DFT results

Formula, Space group, Case, Method, Remark, Volume [Å³ per atom], experimental value
InAlPBi, "P3m1, no. 156", -, PBE+D3, -, 28.8, -
GeSiO4, "C2, no. 5", -, PET-OMat-S (machine-learned potential), -, 16.3, -
Ba2SrTi3O9, "Pm, no. 6", +1.2% (001) biaxial strain, rigid-ion Morse (force field), doubtful, 12.7, -
CsAgCl2, "Cmcm, no. 63", -, revPBE+D3(BJ), -, 30.6, volume = 29.84 Å³/atom (diffraction)
Mg3ZnS4, "Cmmm, no. 65", -, SevenNet-0 (machine-learned potential), -, 17.5, -
NaMgHCl2, "P2/m, no. 10", -, SevenNet-0+D3(BJ) (machine-learned potential), -, 17.4, -
ZnGeN2, P-6m2, -, PET-OMAD-S (machine-learned potential), -, 11.0, ZnGeN2 (Pna21): volume = 11.40 Å³/atom (diffraction)
Cs2Cd2Br3Cl3, R-3m, -, LAK, -, 32.4, -
MoRuSe2Te2, P2/m, at 4 GPa, DFT (LDA), -, 20.5, -
NiCoO2, R-3m, -, rigid-ion Morse (force field), -, 13.2, -
Sr2TiTaO6, P4/mmm, -, SevenNet-0 (machine-learned potential), -, 12.9, -
rutile ZnF2, "P42/mnm, no. 136", -, PBE+D4, -, 12.1, "volume = 11.56 Å³/atom (293 K, diffraction)"
β-SiC, -, -, Tersoff (force field), -, 9.8, volume = 10.35 Å³/atom (diffraction)
paraelectric hexagonal YMnO3, "P63/mmc, no. 194", -, PET-OMat-S (machine-learned potential), -, 12.9, YMnO3 (P63cm): volume = 12.49 Å³/atom (diffraction)
Sb2Te3, "Pnma, no. 62", +2% (100) biaxial strain, PBE+D3(BJ), -, 32.3, "unstrained Sb2Te3 (R-3m): volume = 31.97 Å³/atom (302 K, diffraction)"
AlB5P6, "P-62m, no. 189", at a pressure of 2 GPa, PBE+D3(BJ), -, 15.5, -